Q: What does SevenNet-0 (machine-learned potential) give for CaTa2O6 in P42/mnm?
A: The bulk modulus is 172 GPa.

Task: estimate the rVV10 result for WMo3Te8 in No. 187.
Answer: bulk modulus 40 GPa

Task: estimate the PET-OMat-S (machine-learned potential) result for NaCl-type SmO.
Answer: bulk modulus 146 GPa

Task: estimate the PET-OMat-S (machine-learned potential) result for CdCo2O3 in C2/m (remark: doubtful).
Answer: bulk modulus 146 GPa

Q: What does EAM (force field) give for CoPtNi6 in No. 225?
A: The bulk modulus is 198 GPa.

Task: estimate the MACE-MPA-0 (machine-learned potential) result for ZrTa3WC5 in No. 8.
Answer: bulk modulus 367 GPa

Q: What does PBE give for FeSe in No. 186 (remark: not the ground state)?
A: The bulk modulus is 40 GPa.
As measured, FeSe (P4/nmm) has a bulk modulus of 31 GPa (high-resolution neutron powder diffraction).

Q: What does PBE give for Ge2SSe in No. 123?
A: The bulk modulus is 61 GPa.

Q: What does MACE-MPA-0 (machine-learned potential) give for PbCd2S3 in Cc (Cc order)?
A: The bulk modulus is 34 GPa.

Task: estimate the LDA result for ZnO in F-43m.
Answer: bulk modulus 163 GPa
As measured, ZnO (P63mc) has a bulk modulus of 141.4 GPa.

Task: estimate the PET-OMat-S (machine-learned potential) result for SnSi7 in P-4m2 (on the lattice of GeSi7).
Answer: bulk modulus 100 GPa

Task: estimate the PBEsol result for K3P in P63/mmc.
Answer: bulk modulus 15 GPa

Task: estimate the MACE-MPA-0 (machine-learned potential) result for LiCaBi in No. 216.
Answer: bulk modulus 30 GPa

Q: What does LDA give for Mg5S4Se in No. 139?
A: The bulk modulus is 80 GPa.

Q: What does PBE give for Au2ScGaO4 in No. 164?
A: The bulk modulus is 141 GPa.

Q: What does PBE give for Ca2FeH6 in Fm-3m?
A: The bulk modulus is 60 GPa.

Task: estimate the PBEsol result for In6P5As in P3m1.
Answer: bulk modulus 65 GPa

Task: estimate the PET-OMat-S (machine-learned potential) result for GaSb in No. 186 (on the lattice of InSb).
Answer: bulk modulus 17 GPa
When unstrained GaSb (F-43m) is measured, the bulk modulus is 56.35 GPa (298 K, ultrasonic wave velocities).

Q: What does PBEsol give for Al3PAs2 in No. 156?
A: The bulk modulus is 77 GPa.

Q: What does PET-OMat-S (machine-learned potential) give for AgCuAl3 in P3m1?
A: The bulk modulus is 89 GPa.

Task: estimate the SevenNet-l3i5 (machine-learned potential) result for Fe4Co3Ni in No. 25.
Answer: bulk modulus 114 GPa

Q: What does MACE-MPA-0 (machine-learned potential) give for Ti2Pt2GeSi in No. 31?
A: The bulk modulus is 192 GPa.

Q: What does PBEsol give for ScNiBi in No. 216 (on the lattice of YNiBi)?
A: The bulk modulus is 60 GPa.

Task: estimate the PET-MAD-S 1.6 (machine-learned potential) result for SnTi3Se8 in No. 81.
Answer: bulk modulus 13 GPa